- CoSb2O6 (P-31m): r2SCAN+U maximum atomic magnetic moment μ_max 2.69 μ_B, saturation magnetization 0.00 T, energy advantage of parallel spin alignment over the best alternative arrangement -5 meV per magnetic atom [experiment: CoSb2O6 (P42/mnm): ordered moment = 3.3 μB (for Co, give or take 0.2, extrapolated to 0 K, by neutron diffraction)]
- Li2CoF4 (Cmmm): r2SCAN+U (remark: the magnetic order is undecided) maximum atomic magnetic moment μ_max 2.62 μ_B, saturation magnetization 0.48 T, energy advantage of parallel spin alignment over the best alternative arrangement 0.0 meV per magnetic atom
- MnPt5As (P4/mmm): DFT (r2SCAN) maximum atomic magnetic moment μ_max 4.20 μ_B, saturation magnetization 0.50 T, magnitude of the spin polarization at the Fermi level 21 %, energy advantage of parallel spin alignment over the best alternative arrangement 21 meV per magnetic atom [experiment: saturation moment per atom = 0.5059 μB (tetragonal MgPt5As-type, powder, 1.8 K, field-dependent magnetisation)]
- NiCo2MnO6 (R3): r2SCAN+U maximum atomic magnetic moment μ_max 2.66 μ_B, saturation magnetization 0.00 T, energy advantage of parallel spin alignment over the best alternative arrangement -11 meV per magnetic atom
- Fe4O5 (Cmcm): r2SCAN+U (remark: the magnetic order is undecided) maximum atomic magnetic moment μ_max 3.89 μ_B, saturation magnetization 0.00 T
- ScCoBN (P4/nmm): DFT (r2SCAN) (remark: the magnetic order is undecided) maximum atomic magnetic moment μ_max 0.12 μ_B, saturation magnetization 0.03 T, magnitude of the spin polarization at the Fermi level 18 %, energy advantage of parallel spin alignment over the best alternative arrangement 0.0 meV per magnetic atom
- Li4Ti11B6O12 (P-62m): DFT (r2SCAN) (remark: the magnetic order is undecided) maximum atomic magnetic moment μ_max 0.13 μ_B, saturation magnetization 0.01 T, magnitude of the spin polarization at the Fermi level 55 %, energy advantage of parallel spin alignment over the best alternative arrangement 1 meV per magnetic atom
- ScMoTc2 (Fm-3m): DFT (r2SCAN) (remark: the magnetic order is undecided) maximum atomic magnetic moment μ_max 0.18 μ_B, saturation magnetization 0.06 T, magnitude of the spin polarization at the Fermi level 12 %, energy advantage of parallel spin alignment over the best alternative arrangement 2 meV per magnetic atom
- Nb6PbSn (Pm-3): DFT (r2SCAN) (remark: the magnetic order is undecided) maximum atomic magnetic moment μ_max 0.07 μ_B, saturation magnetization 0.06 T, magnitude of the spin polarization at the Fermi level 18 %, energy advantage of parallel spin alignment over the best alternative arrangement 1 meV per magnetic atom
- Mg2FeRuB2 (F222): DFT (r2SCAN) maximum atomic magnetic moment μ_max 1.49 μ_B, saturation magnetization 0.00 T, magnitude of the spin polarization at the Fermi level 0.0 %, energy advantage of parallel spin alignment over the best alternative arrangement -77 meV per magnetic atom
- γ-MnO2 (C2/m): DFT (r2SCAN) (remark: the magnetic order is undecided) maximum atomic magnetic moment μ_max 2.47 μ_B, saturation magnetization 0.40 T, energy advantage of parallel spin alignment over the best alternative arrangement -50 meV per magnetic atom [experiment: MnO2 (rutile, P42/mnm): ordered moment = 2.34 μB (for Mn, neutron scattering)]
- VH2 (I4/mmm): DFT (r2SCAN) maximum atomic magnetic moment μ_max 1.31 μ_B, saturation magnetization 0.00 T, magnitude of the spin polarization at the Fermi level 0.0 %, energy advantage of parallel spin alignment over the best alternative arrangement -139 meV per magnetic atom
- Sr3SnN (Pm-3m): DFT (r2SCAN) maximum atomic magnetic moment μ_max 0.20 μ_B, saturation magnetization 0.03 T, magnitude of the spin polarization at the Fermi level 34 %, energy advantage of parallel spin alignment over the best alternative arrangement 5 meV per magnetic atom
- KSrCo2O4 (I-4): r2SCAN+U maximum atomic magnetic moment μ_max 2.78 μ_B, saturation magnetization 0.10 T, energy advantage of parallel spin alignment over the best alternative arrangement -66 meV per magnetic atom
- ThFeSi (P4/nmm): DFT (r2SCAN) maximum atomic magnetic moment μ_max 0.95 μ_B, magnitude of the spin polarization at the Fermi level 0.0 %
- MnNiGaGe2 (P4/nmm): DFT (r2SCAN) maximum atomic magnetic moment μ_max 3.70 μ_B, saturation magnetization 0.00 T, magnitude of the spin polarization at the Fermi level 0.0 %, energy advantage of parallel spin alignment over the best alternative arrangement -43 meV per magnetic atom
- TlCrO3 (R3c): r2SCAN+U+rVV10 maximum atomic magnetic moment μ_max 2.39 μ_B, saturation magnetization 0.00 T, energy advantage of parallel spin alignment over the best alternative arrangement -28 meV per magnetic atom [experiment: TlCrO3 (Pnma): ordered moment = 2.46 μB (for Cr, 1.5 K, neutron powder diffraction)]
- Tc2Pt2B (P3m1): r2SCANh maximum atomic magnetic moment μ_max 0.24 μ_B, saturation magnetization 0.10 T
- β-MnB: DFT (r2SCAN) maximum atomic magnetic moment μ_max 2.15 μ_B, saturation magnetization 1.46 T, magnitude of the spin polarization at the Fermi level 28 %, energy advantage of parallel spin alignment over the best alternative arrangement 114 meV per magnetic atom [experiment: saturation moment per atom = 0.9182 μB (powder, magnetometry)]
- LuCrB4 (Pbam): DFT (r2SCAN) maximum atomic magnetic moment μ_max 1.52 μ_B, saturation magnetization 0.00 T, magnitude of the spin polarization at the Fermi level 0.0 %, energy advantage of parallel spin alignment over the best alternative arrangement -194 meV per magnetic atom
- BiNiO3 (R3c): DFT (r2SCAN) maximum atomic magnetic moment μ_max 1.41 μ_B, saturation magnetization 0.00 T, energy advantage of parallel spin alignment over the best alternative arrangement -5 meV per magnetic atom [experiment: BiNiO3 (P-1): ordered moment = 1.76 μB (for Ni, 5 K, neutron powder diffraction)]
- Ca2CoMnO6 (R-3): r2SCANh maximum atomic magnetic moment μ_max 2.52 μ_B, saturation magnetization 0.00 T, energy advantage of parallel spin alignment over the best alternative arrangement -6 meV per magnetic atom
- CsK2CoO4 (I-42m): r2SCAN+U maximum atomic magnetic moment μ_max 2.37 μ_B, saturation magnetization 0.00 T, energy advantage of parallel spin alignment over the best alternative arrangement -2 meV per magnetic atom
- CaMn2AsP (P2_1/m): r2SCAN+rVV10 maximum atomic magnetic moment μ_max 3.96 μ_B, saturation magnetization 0.00 T, energy advantage of parallel spin alignment over the best alternative arrangement -378 meV per magnetic atom